Simulation summary

compound & symmetry & case & functional & remark & result & experimental value \\
\hline
CuAu-type NiPt & - & (1 1 0) surface plane, d_slab = 3.8 Å & PBEsol & - & mean distance to the nearest neighbour 2.514 Å; distance between the film's outermost nuclei 1.855 Å; shortest distance between two atoms 2.514 Å & - \\
Ge₃N₄ & I4̄3d & Bi dopant on a Ge site, with 8.33% bismuth & PBEsol & - & lattice constant a 6.934 Å; mean distance from the doped site to its 4 nearest neighbours 2.173 Å; change in volume per atom 4.273 % & - \\
cubic Ba₂YTaO₆ & - & (1 1 0) surface plane, d_slab = 11.9 Å & PBEsol & - & ionization energy 5.3 eV & - \\
GeSe & - & sheet & PBE & - & theoretical band gap 1.1 eV & - \\
delta-WN & P-6m2 & - & PBE & - & density of states within about 0.4 eV of the Fermi level 0.529 states/eV per atom & - \\
MgZn₂O₃ & Cm & In dopant on a Zn site (site 2 of 4), substitution level 1/12 & PBE & - & lattice constant a 12.04 Å; lattice constant b 3.317 Å; lattice constant c 7.797 Å; mean distance from the doped site to its 4 nearest neighbours 2.108 Å; change in volume per atom 2.443 % & - \\
beta-Ga₂O₃ & - & (1 0 0) surface plane, d_slab = 11.9 Å & PBE+D4 & - & electron affinity 4.8 eV & electron affinity 4 eV (single crystal, (100) face, photoemission spectroscopy) \\
TaNbC & P3m1 & (11-20) surface, 6.3 Å film & PBE & - & density of states within about 0.2 eV of the Fermi level 0.944 states/eV per atom & - \\
Hf₃ZrSe₄Te₄ & Cm & - & rSCAN & - & density of states within about 0.4 eV of the Fermi level 0.169 states/eV per atom & - \\
α-Mg3Bi2 & P-3m1 & (11-20) surface, 4.7 Å film & HSE06 & - & theoretical band gap 1.5 eV & Mg3Bi2 (amorphous): optical gap 0.15 eV (film, possibly lowered by composition fluctuations, optical measurements) \\
HfSn₃S₈ & P1 & neutral Sn monovacancy (site 2 of 3), 24-atom host supercell & r2SCAN+rVV10 & - & net spin moment of the cell 0.000 μB; largest spin moment on one atom 0.000 μB & - \\
CoCuSi2 & Pmc21 & (010) surface, 11.3 Å film & r2SCAN & - & work function 4.0 eV & - \\
Te₂GeO₆ & P2₁/c & (0 1 0) surface plane, d_slab = 6.9 Å & PBEsol & - & electron affinity 4.0 eV & - \\
K3Na3B2S6 & P-1 & neutral S vacancy (site 2 of 3), 28-atom cell, from the pure elements & PBE & doubtful: it includes the strain energy of another functional's geometry & defect formation energy 3.8 eV & - \\
Mo₃Al & Immm & (0 1 0) surface plane, d_slab = 6.6 Å & PBEsol & - & mean distance to the nearest neighbour 2.621 Å; distance between the film's outermost nuclei 4.411 Å; shortest distance between two atoms 2.572 Å & - \\
Heusler VMn₂Al & - & - & MACE-MPA-0 (machine-learned potential) & - & volume 12 Å³/atom & - \\
SnSi₃O₈ & Cmmm & neutral Si monovacancy (site 1 of 2), 24-atom simulation cell, with respect to the elemental phases & PET-OMat-S (machine-learned potential) & - & defect formation energy 12.7 eV & - \\
YSc₄N₅ & I4/m & (1 1 0) surface plane, d_slab = 5.1 Å & PBEsol & - & electron affinity 2.8 eV & - \\
In₃GaSe₃S & Pm & nanosheet, 1L & SevenNet-l3i5+D3(BJ) (machine-learned potential) & - & energy of formation -0.5 eV/atom & - \\
Hf4Co7Ge6 & Im-3m & neutral Co vacancy (4-fold site), 34-atom cell, from the pure elements & PBE & doubtful: it includes the strain energy of another functional's geometry & defect formation energy 1.4 eV & - \\
Si2CGe & Pmn21 & (100) surface, 5.2 Å film & PBE & - & surface energy 1.2 J/m2 & - \\
Cs₄PdPtC₄ & P3̄m1 & Co dopant on a Pd site, substitution level 1/4 & PBE & - & largest spin moment on one atom 1.112 μB & - \\
InTe & P6̄m2 & nanosheet, 3-layer slab & r2SCAN+D3(BJ) & - & electron affinity 3.9 eV & - \\
Pt₃Se₄Te₂ & P3m1 & Fe dopant on a Pt site (site 3 of 3), substitution level 1/12 & rev-vdW-DF2 & - & density of states within about 0.4 eV of the Fermi level 0.363 states/eV per atom; spin polarisation near the Fermi level -11.14 %; net spin moment of the cell 0.618 μB; largest spin moment on one atom 0.701 μB & - \\
Sc₂InAl₂N₅ & R3̄m & Cd dopant on an Al site, substitution level 1/8 & PBE & - & substitution energy 5.1 eV & - \\
Rh & Fm-3m & (111) surface, 6.6 Å film & WC & doubtful: it includes the strain energy of another functional's geometry & surface energy 2.4 J/m2 & - \\
PbLa₂O₄ & Cmcm & - & r2SCAN & - & hole mass (harmonic mean over directions) 1.129 m_e & - \\
Ta3AsP2 & Cm & - & MACE-MPA-0 (machine-learned potential) & - & energy of formation -0.7 eV/atom & - \\
SnSi₂GeO₈ & P1 & - & r2SCAN & - & mean distance from Ge to its 4 nearest neighbours 1.743 Å & - \\
PtPd3Ni2Si3 & Amm2 & - & PBEsol & - & density of states within about 0.2 eV of the Fermi level 0.214 states/eV per atom; shear modulus (Hill average) 67.69 GPa; Young's modulus (Hill average) 183.5 GPa; Poisson's ratio (Hill average) 0.355; longitudinal speed of sound in a polycrystal 5.446 km/s; transverse speed of sound in a polycrystal 2.579 km/s & - \\
Ge₅SiAsP₅ & - & neutral P monovacancy (site 2 of 5) in a sheet, 36-atom simulation cell, with respect to the elemental phases & r2SCAN & doubtful: it includes the strain energy of another functional's geometry & defect formation energy 2.9 eV & - \\
Fe7WNi2 & Amm2 & - & WC & - & net moment 1.5 μB/atom & - \\